DFT results

Task: estimate the DFT-r2SCAN result for Si substituting for Ga (site 2 of 2) in GaAlAs2 (space group Cm) (1 in 9).
Answer: calculated largest energy gap near the Fermi level 1.638 eV and calculated energy of the lowest unoccupied state relative to the highest occupied state 0.000 eV

Q: What does HSE06@PBE give for a (11$\bar{2}$0) slab of Cd$_2$IP (space group P3m1) (6.5 Å film)?
A: The calculated E$_{gap}$ is 2.28 eV.

Q: What does DFT-r2SCAN give for CaPd2Ge2 (space group I4/mmm) (under -1.5% of biaxial strain in the (001) plane (on the ordered crystal's own axes))?
A: The near-Fermi-level density of states (DOS, window half-width ≈ 0.4 eV) is 0.492 states/eV per atom.

Q: What does WC give for Al-site Pb (site 5 of 8) in Al$_8$N$_5$P$_3$ (space group P3m1) (12.5% Pb) (remark: doubtful)?
A: The near-Fermi-level density of states (DOS, window half-width ≈ 0.4 eV) is 0.173 states/eV per atom.

Task: estimate the PBE0 result for In-site Hg (6-fold site) in indium gallium oxide (InGaO$_3$) (space group Cm) (1 in 6) (remark: doubtful).
Answer: calculated largest energy gap near the Fermi level 1.952 eV
Experimentally, undoped InGaO3 (β-Ga2O3 type, C2/m) has a band gap of 3.3 eV (approximate).

Task: estimate the DFT-PBE result for a (100) slab of orthorhombic MgN$_2$Si (10.6 Å film).
Answer: surface energy per unit area 1.86 J/m²

Task: estimate the HSE06@PBE result for a sheet of Sn3SeS5.
Answer: calculated E$_{gap}$ 2.18 eV

Q: What does DFT-PBE give for the (11-20) surface of delta-WN (space group P-6m2) (11.5 Å film)?
A: The mean distance to the closest neighbouring atom is 2.148 Å, the film thickness t from the outermost nuclear positions is 9.889 Å and the minimum atomic pair distance r$_{min}$ is 2.098 Å.

Q: What does DFT-PBE give for a (100) slab of C54 Ge$_2$Ti (space group Fddd) (6.3 Å film)?
A: The vacuum work function is 4.04 eV.

Q: What does PBE0@PBE give for a (010) slab of strontium phosphide (Sr$_3$P$_4$) (space group Fdd2) (12.9 Å film)?
A: The calculated lowest direct bandgap is 2.231 eV.

Task: estimate the DFT-PBE result for neutral H in an interstitial position in tetragonal O$_3$W (space group P4/nmm) (32-atom cell, W-rich).
Answer: formation energy E$_f$ 2.46 eV

Q: What does DFT-r2SCAN give for Sr$_3$Ca$_4$La intermetallic (space group Im$\bar{3}$m)?
A: The near-Fermi-level density of states (DOS, window half-width ≈ 0.4 eV) is 1.436 states/eV per atom, the Voigt–Reuss–Hill shear modulus is 7.92 GPa, the VRH Young's modulus is 20.32 GPa, the largest normal-mode wavenumber at the simulation cell's Brillouin-zone center is 146.5 cm-1 and the formation energy referenced to the Pm$\bar{3}$m phases of SrCa and CaLa is 25.49 meV/atom.

Q: What does PET-OMat-S (machine-learned potential) give for yttrium indium aluminum nitride (YInAl$_{10}$N$_{12}$) (space group P$\bar{1}$)?
A: The formation energy from the elements is -1.06 eV/atom.

Task: estimate the DFT-PBEsol result for ScInGa2Al4N8 (space group I4mm) (remark: doubtful: it includes the strain energy of another functional's geometry).
Answer: formation energy from the elements -0.85 eV/atom

Q: What does rev-vdW-DF2 give for orthorhombic SeSn (space group Pnma)?
A: The a is 11.70 Å, the b-axis length is 4.194 Å, the unit-cell parameter c is 4.477 Å, the crystal density is 5.977 g cm⁻³, the mean distance to the closest neighbouring atom is 2.779 Å and the avg. interlayer spacing is 5.849 Å.
In experiments on it, a = 11.501, b = 4.153, c = 4.445 Å (orthorhombic Pnma layered, 295 K, earlier experimental crystal structure, on the paper's own axes) and the density is 6.18 g/cm³ (orthorhombic distorted rock salt, 300 K).

Q: What does DFT-PBEsol give for a neutral As vacancy (site 2 of 5) in Al$_3$As$_5$Ga$_3$Sb (space group P3m1) (48-atom cell, from the pure elements)?
A: The formation energy E$_f$ is 3.56 eV.

Task: estimate the DFT-PBEsol result for a slab cut parallel to the (010) plane of ordered Sc$_{0.25}$In$_{0.5}$Al$_{0.25}$N (about 8 Å thick (on the ordered crystal's own axes)).
Answer: electron affinity (EA) 3.72 eV

Q: What does optB88-vdW give for the (100) surface of WP2 (space group C2/m) (11.2 Å film)?
A: The calculated E$_{gap}$ is 0.00 eV.
When bulk WP2 (Cmc21) is measured, the band gap is 0 eV (a metal, no gap).

Task: estimate the r2SCAN+D3(BJ) result for a two-dimensional structure of AsP$_2$Sb (space group P1) (1 layer) (remark: doubtful).
Answer: E$_{vac}$ − E$_{VBM}$ 3.93 eV

Task: estimate the DFT-r2SCAN result for β-NOTa.
Answer: calculated largest energy gap near the Fermi level 2.293 eV and calculated energy of the lowest unoccupied state relative to the highest occupied state 2.293 eV
In the lab, it shows a band gap of 2.37 eV (powder, optical).

Task: estimate the SevenNet-l3i5 (machine-learned potential) result for a neutral Nb vacancy in potassium niobium oxide (KNbO$_3$) (space group Amm2) (30-atom cell, from the pure elements).
Answer: formation energy E$_f$ 12.12 eV

Q: What does HSE06@PBE give for a two-dimensional structure of Mo$_3$S$_5$Se (space group Cm) (2 layers) (remark: doubtful)?
A: The electron affinity (EA) is 3.57 eV.

Task: estimate the MACE-MPA-0 (machine-learned potential) result for magnesium copper titanium oxide (MgCu$_2$TiO$_4$) (space group C2/m).
Answer: bulk elastic modulus 132 GPa

Task: estimate the DFT-PBE result for ordered SiSe$_{0.5}$S$_{1.5}$ (space group C2).
Answer: volume per atom 24.2 Å³/atom

Task: estimate the DFT-r2SCAN result for a (100) slab of B$_2$CLuNi$_2$ (space group I4/mmm) (3.4 Å film).
Answer: near-Fermi-level density of states (DOS, window half-width ≈ 0.2 eV) 0.481 states/eV per atom

Task: estimate the DFT-PBE result for IrCoGeSi (space group P21).
Answer: minimum atomic pair distance r$_{min}$ 2.374 Å

Task: estimate the BLYP result for a sheet of Ga3Te2Se.
Answer: calculated E$_{gap}$ 1.27 eV

Q: What does PET-MAD-S 1.6 (machine-learned potential) give for the (111) surface of C (space group Fd-3m) (14.4 Å film, hydrogen-capped)?
A: The surface energy referenced to the bulk and molecular H$_2$ is -0.774 J/m².

Q: What does DFT-PBE give for the (11-20) surface of TiTaC2 (space group R-3m) (4.6 Å film)?
A: The near-Fermi-level density of states (DOS, window half-width ≈ 0.2 eV) is 0.514 states/eV per atom.

Q: What does LAK give for defect chalcopyrite Al$_2$CdSe$_4$ (space group I$\bar{4}$)?
A: The volume per atom is 27.1 Å³/atom.
When it is measured, the volume is 25.20 Å³/atom (diffraction).

Task: estimate the DFT-PBEsol result for the (001) surface of CoCu2 (space group I4/mmm) (11.0 Å film).
Answer: mean distance to the closest neighbouring atom 2.449 Å, film thickness t from the outermost nuclear positions 9.062 Å and minimum atomic pair distance r$_{min}$ 2.449 Å

Q: What does rev-vdW-DF2 give for the (10-10) surface of δ′-NbN (space group P63/mmc) (10.3 Å film)?
A: The near-Fermi-level density of states (DOS, window half-width ≈ 0.2 eV) is 0.518 states/eV per atom.